Al$_{4}$Cu(110) surface (Immm), 9.0 Å film
functional: EAM (force field)
surface energy: 0.98 J/m²

HfTiCu2Ge2 (I4mm), (100) surface, 7.4 Å film
functional: GGA-PBEsol
theoretical band gap: 0.00 eV

Pd$_{3}$Ru$_{3}$Re$_{2}$ (P$\bar{1}$), $\mathrm{Fe_{Ru}}$ center (next to 5 Pd, 3 Re and 4 Ru), 1 in 12
functional: GGA-PBE
substitution energy: 0.02 eV

GaInAsBi (R3m), (11-20) surface, 6.7 Å film
functional: GGA-PBE
ionization potential: 4.47 eV

iron monoselenide (FeSe), 2D form
functional: DFT-LDA
work function: 4.53 eV

AlGaInAs$_{3}$ (Imm2), neutral $\mathrm{V_{As}}$ center (next to 2 Al and 2 In), 30-atom cell, from the pure elements
functional: DFT-LDA
remark: doubtful: it includes the strain energy of another functional's geometry
formation energy: 3.19 eV

PbSn$_{3}$Ge$_{2}$Si$_{2}$ (Fmm2)
functional: DFT-LDA
theoretical band gap: 0.00 eV

Zr$_{4}$CAs$_{4}$ (I4/mmm)
functional: PET-OMAD-S (machine-learned potential)
volume: 25.7 Å³ per atom

CrMo$_{3}$N$_{4}$ (P$\bar{3}$m1), $\mathrm{In_{Cr}}$ center, 1 in 4
functional: r²SCAN
density of states within about 0.4 eV of the Fermi level: 0.415 states/eV per atom
spin polarisation near the Fermi level: -12.13 %
net spin moment of the cell: 7.314 μB
largest spin moment on one atom: 2.207 μB

ordered In$_{0.2}$Ga$_{0.8}$As$_{0.8}$Sb$_{0.2}$(11$\bar{2}$0) surface (R3m), 8.3 Å film
functional: HSEsol
theoretical band gap: 1.45 eV

ordered Mg$_{0.25}$Zn$_{0.75}$O (P3m1)
functional: GGA-PBEsol
lattice constant a: 3.249 Å
lattice constant c: 10.35 Å

BiSbS$_{3}$ (P2$_{1}$/m), 2D form, 2 layers
functional: PBE+D3(BJ)
electron affinity: 5.17 eV

MoTiN$_{2}$(11$\bar{2}$0) surface (P$\bar{6}$m2), 4.3 Å film
functional: GGA-PBEsol
mean distance to the nearest neighbour: 2.025 Å
distance between the film's outermost nuclei: 2.678 Å
shortest distance between two atoms: 1.981 Å

trigermanium tetranitride (Ge$_{3}$N$_{4}$) (I$\bar{4}$3d), neutral $\mathrm{V_{N}}$ center, 28-atom cell, N-rich
functional: SevenNet-l3i5+D3(BJ) (machine-learned potential)
formation energy: 1.96 eV

KSbS$_{2}$(001) surface (C2/c), 14.8 Å film
functional: DFT-LDA
theoretical smallest direct gap: 1.309 eV
expt.: bulk KSbS2 (C2/c): band gap 1.67 eV (polycrystal, 300 K, database entry flagged as not calculated)

4H-cadmium diiodide (P6$_{3}$mc), 2D form, 2 layers
functional: PBE+D3(BJ)
ionization potential: 6.25 eV

Co$_{4}$NbTi (F$\bar{4}$3m), $\mathrm{Sc_{Nb}}$ center, 1 in 4
functional: GGA-PBEsol
substitution energy: -0.40 eV

Cd$_{3}$Se$_{2}$Te (Cmc2$_{1}$)
functional: GGA-PBEsol
theoretical band gap: 0.21 eV

GaIn$_{2}$Se$_{3}$ (Cm), 2D form, 2 layers
functional: HSE06@PBE
theoretical smallest direct gap: 1.721 eV

Au2Bi (Fd-3m), neutral Bi vacancy, 24-atom cell
functional: r²SCAN
density of states within about 0.4 eV of the Fermi level: 0.321 states/eV per atom

Ga3ScAl2N6 (P31m)
functional: GGA-PBE
bulk modulus: 172 GPa

collapsed tetragonal calcium iron arsenide (I4/mmm), neutral $\mathrm{V_{Ca}}$ center, 25-atom cell, from the pure elements
functional: GGA-PBEsol
formation energy: 3.07 eV

MgMn$_{3}$C (Pm$\bar{3}$m)
functional: GGA-PBEsol
remark: doubtful
shear modulus (Hill average): 71.68 GPa
Young's modulus (Hill average): 176.0 GPa
elastic constant C12: 46.15 GPa
Poisson's ratio (Hill average): 0.228
longitudinal speed of sound in a polycrystal: 5.878 km/s
transverse speed of sound in a polycrystal: 3.490 km/s

ordered W$_{1.5}$Mo$_{0.5}$SO$_{3}$ (Cm)
functional: PBE+D3(BJ)
volume: 13.3 Å³ per atom